LN-type ZnSnO3, +1.5% uniaxial strain along [0001]; DFT-r2SCAN; unit-cell edge length a 5.249 Å; c-axis length 14.23 Å; density 6.808 g/cc; mean nearest-neighbour distance 2.004 Å; min. Sn–1NN distance 2.047 Å; longest Sn bond length in the first coordination shell 2.104 Å [lab value: unstrained ZnSnO3 (R3c): a = 5.262, c = 14.003 Å (powder)]
ZrMoSe3Te [P3m1], at 4 GPa; r²SCAN+rVV10; unit-cell edge length a 3.442 Å; c-axis length 12.91 Å; density 6.915 g/cc; mean nearest-neighbour distance 2.628 Å